First-principles data

crystal & space group & system & functional & remark & result & experiment \\
\hline
C3H6CrN2O6 & P21/m & -1.5% (001) biaxial strain & PBEsol0 & - & computed smallest direct gap 3.621 eV & - \\
lithium niobite & P63/mmc & -3% axial strain in the [1-100] direction & DFT (r2SCAN) & - & computed smallest direct gap 1.631 eV & - \\
GaCd2CuTe4 & Pmn21 & - & hybrid DFT (HSE06) & - & computed smallest direct gap 1.343 eV; median energy of the optical transitions 4.820 eV & - \\
Ba2SH2 & I4/mmm & - & SCAN0 & - & computed smallest direct gap 4.368 eV; median energy of the optical transitions 8.155 eV & - \\
TaSrNO2 & Ima2 & -4.5% (001) biaxial strain & hybrid DFT (HSE06) & - & computed smallest direct gap 1.764 eV; energy relative to the unstrained cell 72.73 meV/atom; mean in-plane stress, positive in tension -17.10 GPa & unstrained TaSrNO2 (perovskite, I4/mcm): band gap = 2.2 eV \\
Zn2Cd2SSeTe2 & Amm2 & -2.4% biaxial strain in the (001) plane & PBEsol+D3(BJ) & - & computed smallest direct gap 0.550 eV & - \\
Sn2ZnMg3Si2O12 & P1 & - & HSE06@PBE & - & computed smallest direct gap 4.416 eV & - \\
TiAg2Cl6 & R-3 & - & evGW@r2SCAN & - & computed smallest direct gap 4.449 eV & - \\
Cd4SSe2Te & Amm2 & at a pressure of 8 GPa & DFT (PBEsol) & doubtful: the cells may differ in a second way, such as a distortion that only some of them made, so their differences needn't come from the stated change & computed smallest direct gap 0.268 eV & - \\
potassium metaniobate & Amm2 & at a pressure of 2.5 GPa & hybrid DFT (HSE06) & - & computed smallest direct gap 4.404 eV & - \\
Sc2CdO4 & Fd-3m & at a pressure of 4 GPa & hybrid DFT (HSE06) & - & computed smallest direct gap 4.579 eV & - \\
KRbCd2Ir2Cl12 & C2 & +2% uniaxial strain along [100], other dimensions held & r2SCANh & - & computed smallest direct gap 3.477 eV & - \\
C5H5ClIN & P21/m & -1.5% axial strain in the [001] direction & r2SCAN+D3(BJ) & - & computed smallest direct gap 2.388 eV & - \\
Y4SeTe5 & C2/m & +2.4% biaxial (010) strain at constant perpendicular cell length & DFT (r2SCAN) & doubtful: the gap is so narrow that the bands may be crossed or inverted & computed smallest direct gap 0.242 eV & - \\
zircon-type hafnium(IV) silicate & - & - & hybrid DFT (HSE06) & - & computed smallest direct gap 7.643 eV & - \\
MgAl2GeO6 & R3 & - & hybrid DFT (HSE06) & - & computed smallest direct gap 6.568 eV & - \\
platinous sulfide & P42/m & +2% biaxial (100) strain at constant perpendicular cell length & hybrid DFT (HSE06) & - & computed smallest direct gap 1.193 eV; mean in-plane stress, positive in tension 6.657 GPa & unstrained PtS (P42/mmc): optical gap = 0.8 eV (300 K, direct) \\
PdS2O5 & C2/c & - & evGW0@r2SCAN & - & computed smallest direct gap 3.229 eV & - \\
brownmillerite barium indium oxide & - & - & DFT (PBEsol) & - & computed smallest direct gap 0.931 eV & optical gap = 2.94 eV (at an unstated temperature, by diffuse reflectance spectroscopy, on a polycrystal) \\
CdLiAgSiS4 & I-4 & - & r2SCAN0 & - & computed smallest direct gap 4.123 eV & - \\
pyrochlore-type indium pyrosilicate & - & - & DFT (LDA) & - & computed smallest direct gap 2.462 eV & - \\
aluminum(II) oxide & P41212 & - & HLE17 & - & computed smallest direct gap 4.535 eV & - \\
VTaSr4N2O6 & Amm2 & - & hybrid DFT (HSE06) & - & computed smallest direct gap 2.441 eV; median energy of the optical transitions 7.800 eV & - \\
C3H6N8 & P-1 & +2% biaxial strain in the (001) plane & r2SCAN+D4 & - & computed smallest direct gap 4.468 eV & - \\
pseudowollastonite-type strontium metasilicate & - & -1.2% axial strain in the [010] direction & SOGGA & - & computed smallest direct gap 4.691 eV & - \\
Au2RbPSe4 & I222 & +2.25% (001) biaxial strain & hybrid DFT (HSE06) & - & computed smallest direct gap 2.350 eV; hole mass (harmonic mean over directions) 0.734 m_e; energy relative to the unstrained cell 3.675 meV/atom; mean in-plane stress, positive in tension 0.840 GPa & - \\
CdLaCsTe3 & Cmcm & +1.5% axial strain in the [100] direction & DFT (r2SCAN) & - & computed smallest direct gap 2.157 eV & - \\
C6F2N4S2 & P21/c & at a pressure of 6 GPa & HSE06+D3 & - & computed smallest direct gap 2.046 eV & - \\
BSe & Fmm2 & - & DFT (LDA) & - & computed smallest direct gap 2.862 eV & - \\
ScCuMg2S4 & I-42m & - & DFT (PBEsol) & - & computed smallest direct gap 2.178 eV & - \\
HfSSe & P2 & - & HSE06+D3(BJ) & - & computed smallest direct gap 2.788 eV & - \\
In2ZrSnF10 & C2/m & - & LDA+U & - & computed smallest direct gap 2.362 eV & - \\